Computed values

| crystal | space group | case | method | remark | result | experiment |
|---|---|---|---|---|---|---|
| cubic CdCu4Ca | F-43m | cell parameters taken from CaCu4In | DFT-LDA | - | density of states within about 0.2 eV of the Fermi level 0.578 states/eV per atom | - |
| monoclinic AlAu2Mg | Cm | - | DFT-LDA | doubtful: it includes the strain energy of another functional's geometry | formation energy -0.50 eV per atom | - |
| tetragonal WMoSrBaO8 | I-4m2 | - | WC | - | energy of mixing from BaSrMo2O8 and BaSrW2O8 in the I-4m2 structure -0.787 meV/atom | - |
| cubic AuCa2Sb | Fm-3m | - | revM11 | - | calculated smallest direct gap 3.675 eV | - |
| hexagonal Ni2Si3 | P6_3/mmc | - | GGA-PBEsol | - | density of states within about 0.2 eV of the Fermi level 0.275 states/eV per atom; shear modulus (Hill average) 66.38 GPa; Young's modulus (Hill average) 176.6 GPa; elastic constant C11 246.9 GPa; elastic constant C12 179.8 GPa; elastic constant C13 87.48 GPa | - |
| orthorhombic Sn2Se3S | Fmm2 | cell parameters taken from Pb2Se3S | HSE06 hybrid DFT | - | calculated band gap 0.00 eV | - |
| orthorhombic PtIrCe | Imma | - | r2SCAN meta-GGA | - | volume 18.5 Å³ per atom | - |
| orthorhombic Al4AsSb3 | Pmm2 | - | r2SCAN meta-GGA | - | mean electron effective mass 0.22 electron masses | - |
| monoclinic BiPb6Ca3Sb2 | C2/m | cell parameters taken from Ca3In6BiSb2 | HSE06 hybrid DFT | - | calculated band gap 0.00 eV | - |
| triclinic Ca2K2I5Br | P1 | - | GGA-PBEsol | - | calculated band gap 4.09 eV | - |
| Ta5Mo | P-3m1 | - | HSE03 | - | lowest optical phonon at the zone centre (negative if imaginary) 104.1 cm⁻¹ | - |
| trigonal In2AgNi | P-3m1 | - | HSE06 hybrid DFT | - | calculated band gap 0.00 eV | - |
| rhombohedral TaScMg2O6 | R3 | +0.75% (0001) biaxial strain | GGA-PBEsol | - | static dielectric constant 19.7 | - |
| BaNi2Sn2O7 | I4/mmm | - | optPBE-vdW | not the ground state | formation energy -1.67 eV per atom | - |
| tetragonal SnAg2MgS4 | I-42m | - | DFT-LDA | - | calculated smallest direct gap 0.364 eV | - |
| rhombohedral HfCdN2 | R-3m | cell parameters taken from MgHfN2 | GAM | - | calculated band gap 2.04 eV | - |
| rhombohedral Al5P4Sb | R3m | - | r2SCAN meta-GGA | - | density 2.854 g/cm³; mean distance to the nearest neighbour 2.395 Å; lattice constant a 3.965 Å; lattice constant c 48.78 Å; mean distance from the Al site to its 4 nearest neighbours 2.435 Å | - |
| hexagonal CaS | P6_3/mmc | -0.5% axial strain in the [11-20] direction | BEEF-vdW | - | energy relative to the unstrained cell 0.191 meV/atom; uniaxial stress, positive in tension -0.436 GPa | - |
| tetragonal Ni2NbSi2 | I4/mmm | - | BLYP | - | volume 13.7 Å³ per atom | - |
| tetragonal Al4Ga3Ca | P4/mmm | - | GGA-PBEsol | without LO-TO splitting | highest zone-center phonon frequency 305 cm⁻¹ | - |
| CaF2 | Pnnm | - | r2SCAN meta-GGA | - | lowest optical phonon at the zone centre (negative if imaginary) 41.18 cm⁻¹; mean lattice thermal conductivity at 300 K 7.782 W/(m K); mean lattice thermal conductivity at 300 K with a single isotope of each element 7.807 W/(m K) | CaF2 (Fm-3m): thermal conductivity = 10 W/(m K) (300 K) |
| rhombohedral CoSrF6 | R-3m | +2.25% axial strain in the [1-100] direction | r2SCAN meta-GGA | - | net magnetic moment 0.62 μB per atom | - |
| BaPbCdO2Br2 | Cm | - | r2SCAN+rVV10 | - | calculated band gap 3.12 eV | - |
| orthorhombic SiC | Pnnm | - | PET-OMAD-S (machine-learned potential) | without LO-TO splitting | highest zone-center phonon frequency 949 cm⁻¹ | SiC (3-layer polytype, F-43m): highest zone-centre phonon = 795 cm⁻¹ (Raman) |
| orthorhombic VZr2HfN4 | Pmmm | - | DFT-LDA | - | density of states within about 0.2 eV of the Fermi level 0.488 states/eV per atom; largest spin moment on one atom 0.000 μB | - |
| tetragonal Mn8B3C | P422 | - | GGA-PBEsol | - | volume 8.4 Å³ per atom | - |
| tetragonal Ni2BaP2 | I4/mmm | under 4.5 GPa pressure | r2SCAN meta-GGA | - | lowest optical phonon at the zone centre (negative if imaginary) 109.7 cm⁻¹ | - |
| orthorhombic K2O | Pnma | - | r2SCAN meta-GGA | - | density 2.629 g/cm³; mean distance to the nearest neighbour 2.669 Å; lattice constant a 6.829 Å; lattice constant b 4.293 Å; mean distance from the K site to its first shell of neighbours 2.730 Å | K2O (Fm-3m): density = 2.35 g/cm³ |
| tetragonal Ga2NbTiAs2 | P4mm | - | HSE06 hybrid DFT | - | elastic constant C33 227.8 GPa; elastic constant C44 37.91 GPa; Poisson's ratio (Hill average) 0.288; longitudinal speed of sound in a polycrystal 5.422 km/s; transverse speed of sound in a polycrystal 2.958 km/s; elastic Debye temperature 383.6 K | - |
| tetragonal GeSiC2 | P-4m2 | +1.2% (001) biaxial strain | r2SCAN meta-GGA | - | calculated smallest direct gap 2.111 eV | - |
| InGaN2 | R3m | - | r2SCAN meta-GGA | - | calculated band gap 0.44 eV | In0.5Ga0.5N (alloy, wurtzite, P63mc): band gap = 1.75 eV (film, 295 K, optical absorption) |
| ScVO4 | P2/c | - | PET-OMat-S (machine-learned potential) | without LO-TO splitting | highest zone-center phonon frequency 798 cm⁻¹ | ScVO4 (I41/a): highest zone-centre phonon = 826.1 cm⁻¹ (powder, Raman) |